Computed values

Task: estimate the DFT-r2SCAN result for ordered Hg0.5Cd0.5Te (R3m, No. 160).
Answer: density 6.661 g/cm³, mean distance to the nearest neighbour 2.842 Å, lattice constant a 4.647 Å, lattice constant c 22.72 Å and mean distance from the Hg site to its 4 nearest neighbours 2.847 Å

Q: What does DFT-PBEsol give for MgCaSTe (Amm2, No. 38)?
A: The density is 3.593 g/cm³, the mean distance to the nearest neighbour is 2.627 Å, the lattice constant a is 5.517 Å, the lattice constant b is 5.990 Å, the lattice constant c is 6.266 Å and the mean distance from the Ca site to its 6 nearest neighbours is 2.962 Å.

Task: estimate the r2SCAN+D3(BJ) result for C6H11NS5 (P1, No. 1).
Answer: density 1.591 g/cm³, mean distance to the nearest neighbour 1.220 Å, lattice constant a 6.420 Å, lattice constant b 6.993 Å, lattice constant c 7.498 Å and mean distance from the S site to its first shell of neighbours 1.482 Å

Q: What does DFT-r2SCAN give for PtCoGeSi (Pm, No. 6)?
A: The density is 10.62 g/cm³, the mean distance to the nearest neighbour is 2.330 Å, the lattice constant a is 5.357 Å, the lattice constant b is 3.441 Å, the lattice constant c is 6.018 Å and the β of the conventional cell is 90.61 °.

Q: What does DFT-PBEsol give for Pd4Co5 (I4/mmm)?
A: The density is 10.71 g/cm³, the mean distance to the nearest neighbour is 2.465 Å, the lattice constant a is 7.748 Å, the lattice constant c is 3.723 Å and the mean distance from the Pd site to its 12 nearest neighbours is 2.636 Å.

Task: estimate the r2SCAN+D3(BJ) result for C2CdN2Se2 (P21/c).
Answer: density 3.810 g/cm³, mean distance to the nearest neighbour 1.516 Å, lattice constant a 5.751 Å, lattice constant b 3.920 Å, lattice constant c 12.47 Å and β of the conventional cell 91.32 °

Q: What does DFT-PBEsol give for Co2PdMn4 (I4mm) (remark: not the ground state; doubtful)?
A: The density is 9.616 g/cm³, the mean distance to the nearest neighbour is 2.428 Å, the lattice constant a is 2.501 Å, the lattice constant c is 24.52 Å and the mean distance from the Mn site to its 12 nearest neighbours is 2.473 Å.

Task: estimate the DFT-PBEsol result for the Dy-Cu-Pb compound DyCuPb (P4_2/mmc, No. 131).
Answer: density 9.746 g/cm³ and mean distance to the nearest neighbour 2.889 Å

Task: estimate the DFT-r2SCAN result for the Ti-Ir-Cu compound Ti5Ir6Cu (Immm, No. 71).
Answer: density 13.82 g/cm³, mean distance to the nearest neighbour 2.620 Å, lattice constant a 4.131 Å, lattice constant b 6.852 Å, lattice constant c 12.36 Å and mean distance from the Ir site to its first shell of neighbours 2.838 Å

Task: estimate the DFT-PBEsol result for the Co-Pd-Ga compound Co2Pd8Ga (C2/m, No. 12).
Answer: density 11.32 g/cm³, mean distance to the nearest neighbour 2.605 Å, lattice constant a 13.71 Å, lattice constant b 3.850 Å, lattice constant c 5.962 Å and β of the conventional cell 104.4 °

Q: What does DFT-r2SCAN give for NbV2Ge2Si4 (Fmm2, No. 42)?
A: The density is 5.991 g/cm³, the mean distance to the nearest neighbour is 2.605 Å, the lattice constant a is 4.568 Å, the lattice constant b is 8.027 Å, the lattice constant c is 13.68 Å and the mean distance from the V site to its 10 nearest neighbours is 2.642 Å.

Q: What does HSE06+D3 give for RuBi4Cl2 (I4/m)?
A: The density is 7.843 g/cm³, the mean distance to the nearest neighbour is 2.807 Å, the lattice constant a is 11.25 Å, the lattice constant c is 6.745 Å and the mean distance from the Cl site to its 2 nearest neighbours is 2.827 Å.

Task: estimate the DFT-r2SCAN result for barium tin telluride (Ba3SnTe4) (Pmm2, No. 25).
Answer: density 5.135 g/cm³, mean distance to the nearest neighbour 3.330 Å, lattice constant a 4.859 Å, lattice constant b 13.84 Å, lattice constant c 5.007 Å and mean distance from the Te site to its first shell of neighbours 3.444 Å

Task: estimate the DFT-PBEsol result for titanium tantalum chromium boride (Ti4TaCrB4) (P3m1, No. 156).
Answer: density 6.002 g/cm³, mean distance to the nearest neighbour 2.149 Å, lattice constant a 3.126 Å, lattice constant c 15.29 Å and mean distance from the B site to its 6 nearest neighbours 2.189 Å

Task: estimate the DFT-r2SCAN result for yttrium cobalt platinum silicide (Y2CoPt3Si4) (P-4m2, No. 115).
Answer: density 9.331 g/cm³, mean distance to the nearest neighbour 2.553 Å, lattice constant a 4.101 Å, lattice constant c 9.887 Å and mean distance from the Co site to its 4 nearest neighbours 2.403 Å

Q: What does DFT-r2SCAN give for In3BN2As2 (Cm, No. 8)?
A: The density is 6.196 g/cm³, the mean distance to the nearest neighbour is 2.020 Å, the lattice constant a is 11.48 Å, the lattice constant b is 3.734 Å, the lattice constant c is 6.690 Å and the β of the conventional cell is 94.71 °.

Task: estimate the DFT-r2SCAN result for the Na-Zn-Bi compound NaZnBi (P4/nmm, No. 129).
Answer: density 6.411 g/cm³, mean distance to the nearest neighbour 2.996 Å, lattice constant a 4.527 Å, lattice constant c 7.517 Å and mean distance from the Na site to its 9 nearest neighbours 3.320 Å
As measured, it has a = 4.511, c = 7.597 Å (single crystal, single-crystal X-ray diffraction).

Task: estimate the DFT-r2SCAN result for lanthanum tantalum selenide (La3TaSe7) (Cmcm, No. 63).
Answer: density 6.301 g/cm³, mean distance to the nearest neighbour 2.727 Å, lattice constant a 14.10 Å, lattice constant b 8.975 Å, lattice constant c 9.584 Å and mean distance from the Se site to its first shell of neighbours 2.794 Å

Task: estimate the DFT-r2SCAN result for Hf2Ti4NiSb (Pm).
Answer: density 8.608 g/cm³, mean distance to the nearest neighbour 2.583 Å, lattice constant a 5.186 Å, lattice constant b 5.163 Å, lattice constant c 5.251 Å and β of the conventional cell 90.30 °

Task: estimate the DFT-r2SCAN result for SrLaVO4 (I4mm).
Answer: density 6.024 g/cm³, mean distance to the nearest neighbour 2.114 Å, lattice constant a 3.867 Å, lattice constant c 12.59 Å and shortest distance from V to another atom 1.935 Å

Q: What does DFT-r2SCAN give for hafnium copper germanide (HfCuGe) (P6_3/mmc, No. 194) (remark: doubtful)?
A: The density is 10.98 g/cm³, the lattice constant a is 4.082 Å, the lattice constant c is 6.597 Å and the mean distance from the Ge site to its 3 nearest neighbours is 2.357 Å.

Task: estimate the DFT-PBEsol result for Zr2MnIr2RuAl2 (P-4m2, No. 115).
Answer: density 10.75 g/cm³, mean distance to the nearest neighbour 2.684 Å, lattice constant a 4.400 Å, lattice constant c 6.200 Å and mean distance from the Ru site to its 8 nearest neighbours 2.701 Å

Q: What does DFT-r2SCAN give for ordered CoAl0.5In0.5 (P-3m1, No. 164)?
A: The density is 8.122 g/cm³, the mean distance to the nearest neighbour is 2.468 Å, the lattice constant a is 4.196 Å, the lattice constant c is 10.45 Å and the mean distance from the Co site to its 14 nearest neighbours is 2.757 Å.

Task: estimate the DFT-PBEsol result for manganese gallium silicide (Mn2Ga2Si) (P-3m1, No. 164) (AFM stacking of FM (11-20) layers).
Answer: density 6.663 g/cm³ and mean distance to the nearest neighbour 2.403 Å

Task: estimate the DFT-r2SCAN result for mercury zinc telluride (Hg2ZnTe3) (Immm, No. 71).
Answer: density 8.787 g/cm³, mean distance to the nearest neighbour 2.929 Å, lattice constant a 4.212 Å, lattice constant b 5.942 Å, lattice constant c 12.83 Å and mean distance from the Hg site to its 6 nearest neighbours 3.034 Å

Task: estimate the rev-vdW-DF2 result for ZnBrI (P6_3mc, No. 186) (at 4 GPa).
Answer: density 5.920 g/cm³, mean distance to the nearest neighbour 2.679 Å and mean distance from the Zn site to its 6 nearest neighbours 2.697 Å

Task: estimate the r2SCAN+rVV10 result for Mo2TiSe3Te3 (P3m1, No. 156).
Answer: density 6.763 g/cm³, mean distance to the nearest neighbour 2.639 Å, lattice constant a 3.511 Å, lattice constant c 19.77 Å and mean distance from the Mo site to its 6 nearest neighbours 2.613 Å

Q: What does DFT-r2SCAN give for the Ti-Co compound TiCo3 (R-3m, No. 166) (remark: doubtful)?
A: The density is 8.026 g/cm³, the mean distance to the nearest neighbour is 2.482 Å, the lattice constant a is 5.072 Å, the lattice constant c is 18.78 Å and the mean distance from the Ti site to its 12 nearest neighbours is 2.554 Å.

Task: estimate the DFT-r2SCAN result for the Ti-Ni-In compound Ti2Ni2In (P4/mbm, No. 127).
Answer: density 7.379 g/cm³, mean distance to the nearest neighbour 2.557 Å, lattice constant a 6.939 Å, lattice constant c 3.065 Å and mean distance from the Ni site to its 11 nearest neighbours 2.672 Å

Task: estimate the DFT-r2SCAN result for lithium tungsten fluoride (Li2WF6) (P312, No. 149).
Answer: density 5.320 g/cm³ and mean distance to the nearest neighbour 1.991 Å

Q: What does DFT-HSE06 give for Y6MoO12 (R-3)?
A: The density is 5.364 g/cm³, the mean distance to the nearest neighbour is 2.083 Å, the lattice constant a is 9.727 Å, the lattice constant c is 9.310 Å and the mean distance from the Y site to its 6 nearest neighbours is 2.288 Å.

Task: estimate the DFT-HSE06 result for thortveitite-type Sc2Si2O7.
Answer: density 3.391 g/cm³, mean distance to the nearest neighbour 1.707 Å, lattice constant a 6.494 Å, lattice constant b 8.513 Å, lattice constant c 4.688 Å and β of the conventional cell 102.8 °
When Sc2Si2O7 (C2/m) is measured, the density is 3.39 g/cm³ and a = 6.503, b = 8.498, c = 4.682 Å (structure refinement, on the paper's own axes).